Calculated properties

We ran r2SCAN-L on a neutral vacancy on the Cd sublattice (VCd) (site 3 of 3) in cadmium selenide (R3m) (supercell of 24 atoms) (remark: doubtful: the moment doesn't fit the electron count, so bands are partly filled on this k-mesh) and found that its total spin moment per cell is 1.516 Bohr magnetons and its maximum site-projected spin moment is 0.219 Bohr magnetons.
We ran SCAN on Li12TaBi3O16 (R3m) (remark: doubtful: it includes the strain energy of another functional's geometry) and found that its formation energy from the elements is -1.93 eV atom⁻¹.
When S substituting for N in H6AsNO4 (I-42d) (1 in 4) is calculated with EV93 (remark: doubtful), the total spin moment per cell is 0.003 Bohr magnetons.
When S substituting for O (next to 3 Ge) in GeSiO4 (Pmmm) (1 in 32) is calculated with DFT-r2SCAN, the substitutional energy is 7.04 eV.
When Cd2STe (Pm) is calculated with DFT-PBEsol, the calculated energy gap between occupied and unoccupied states is 0.084 eV.
When a Fe substitutional on Nb (FeNb) in Co2Nb (Fd-3m) (1-in-8 replacement) is calculated with HISS (remark: doubtful: the cells may be in different spin or electronic states, so their differences needn't come from the stated change), the near-Fermi-level density of states (DOS, window half-width ≈ 0.4 eV) is 0.378 states/eV per atom and the total spin moment per cell is 35.61 Bohr magnetons.
We ran DFT-PBEsol on Nb3Fe3SO11 (P1) (near pair) (remark: not the ground state; doubtful: the cells may differ in a second way, such as a distortion that only some of them made, so their differences needn't come from the stated change) and found that its defect pairing energy (negative when pairing is favourable) is -0.595 eV.
We ran DFT-PBEsol on ZnAu2Mg3 (P4/mmm) and found that its min. optical phonon freq. at Γ (imag. as negative) is 60.79 cm-1.
When AuBa2 (Fd-3m) is calculated with DFT-HSE06, the near-Fermi-level density of states (DOS, window half-width ≈ 0.4 eV) is 0.703 states/eV per atom.
Experiment gives Lu2O3 (Mn2O3 type, Ia-3) a Poisson's ratio of 0.287 (polycrystal, 293 K, 96% dense, resonance), a longitudinal speed of sound of 5.073 km/s (polycrystal, 293 K, 96% dense, resonance), a transverse speed of sound of 2.772 km/s (polycrystal, 293 K, 96% dense, resonance) and a Debye temperature of 376.1 K (polycrystal, 293 K, from elastic constants, 96% dense). When hexagonal lutetium oxide is calculated with DFT-r2SCAN, the C44 is 90.80 GPa, the Hill-averaged Poisson ratio is 0.365, the isotropic aggregate VP is 4.718 km s⁻¹, the isotropic aggregate VS is 2.178 km s⁻¹ and the elastic-constant Debye temperature TD is 313.3 K.
When a neutral Sn-on-Cd antisite defect (SnCd) in Sn3CdO4 (P2_1/m) (relative to the pure elements, supercell of 32 atoms) is calculated with MACE-MPA-0 (machine-learned potential) (remark: doubtful: it includes the strain energy of another functional's geometry), the ΔEf is -1.22 eV.
We ran DFT-HSE06 on a (010) film of Ge9C (thickness ≈ 8 Å) and found that its calculated minimum direct band gap is 0.506 eV.
We ran DFT-r2SCAN on PbZnSe2 (P4/mmm) and found that its incompressibility is 57 GPa.
We ran LAK on the CuAuF6(11-20) surface (R-3) (10.6 Å thin film) and found that its calculated band gap is 0.33 eV.
When the Nb5Ta4Hf(101) surface (P4/mmm) (9.7 Å thin film) is calculated with rev-vdW-DF2, the near-Fermi-level density of states (DOS, window half-width ≈ 0.2 eV) is 1.209 states/eV per atom.
When the In2Pd(100) surface (Fddd) (8.2 Å thin film) is calculated with DFT-r2SCAN, the electron work function is 4.11 eV.
We ran mBJ on Nb2ScYO8 (P2) (remark: doubtful) and found that its conduction-band effective mass is 2.71 m_e.
We ran mBEEF on a neutral vacancy on the Te sublattice (VTe) (site 2 of 5) in Zn3HgCdTe5 (Cm) (relative to the pure elements, supercell of 30 atoms) (remark: doubtful: it includes the strain energy of another functional's geometry) and found that its ΔEf is 1.81 eV.
We ran PET-OMAD-S (machine-learned potential) on BaMgGa3 (I-4m2) (remark: without LO-TO splitting) and found that its highest Γ-point phonon frequency is 221 cm-1.
When VTa5Si2 (P-4m2) is calculated with DFT-PBEsol, the incompressibility is 209 GPa.
We ran DFT-r2SCAN on the Zn4Ag4Au5(110) surface (I4/m) (14.2 Å thin film) and found that its near-Fermi-level density of states (DOS, window half-width ≈ 0.2 eV) is 0.293 states/eV per atom.
Measurements on bulk UPS (P4/nmm) find a band gap of 0 eV (a metal, no gap). When the UPS(100) surface (P4/nmm) (9.3 Å thin film) is calculated with HISS, the calculated band gap is 0.00 eV.
When a sheet of GaIn3Se4 (Pm) (1 monolayer) is calculated with HSE06@PBE, the calculated minimum direct band gap is 2.380 eV.
We ran DFT-r2SCAN on a neutral Hf-on-Ba antisite defect (HfBa) (6-fold site) in HfBa2S4 (P2_1/m) (supercell of 28 atoms) and found that its total spin moment per cell is 2 Bohr magnetons and its maximum site-projected spin moment is 0.704 Bohr magnetons.
When a Sc substitutional on Sr (ScSr) (12-fold site) in Bi2Sr5O2 (P4/mmm) (1-in-20 replacement) is calculated with r2SCAN+rVV10 (remark: doubtful: the moment doesn't fit the electron count, so bands are partly filled on this k-mesh), the total spin moment per cell is 0.750 Bohr magnetons and the maximum site-projected spin moment is 0.239 Bohr magnetons.
When the ZnCa5O6(010) surface (C2/m) (14.9 Å thin film) is calculated with DFT (LDA) (remark: doubtful: it includes the strain energy of another functional's geometry), the γ_surf is 1.62 J m⁻².
When a neutral vacancy on the Al sublattice (VAl) in AlMoTi2C2 (P6_3mc) (supercell of 48 atoms) is calculated with DFT-PBEsol, the near-Fermi-level density of states (DOS, window half-width ≈ 0.4 eV) is 0.423 states/eV per atom.
We ran DFT-r2SCAN on a sheet of Ti3ZrTe8 (R-3m) (1 monolayer) and found that its electron work function is 4.99 eV.
When an Ag substitutional on Pd (AgPd) in delta-Al3Pd2 (P-3m1) (1-in-18 replacement) is calculated with DFT-r2SCAN, the substitutional energy is 1.88 eV.
We ran r2SCAN+SOC on the ZrHfN(11-20) surface (P3m1) (4.8 Å thin film) and found that its electron work function is 3.22 eV.
We ran rVV10 on an I substitutional on S (I_S) (site 4 of 4) in MoTaV2S8 (Pmm2) (1-in-16 replacement) and found that its near-Fermi-level density of states (DOS, window half-width ≈ 0.4 eV) is 0.513 states/eV per atom, its spin polarisation of the electronic states near the Fermi level is -8.31 %, its total spin moment per cell is 2.234 Bohr magnetons and its maximum site-projected spin moment is 0.690 Bohr magnetons.
When the FeNi3(100) surface (P4/nmm) (3.7 Å thin film) is calculated with DFT-PBEsol, the magnetization M is 1.27 Bohr magnetons per atom.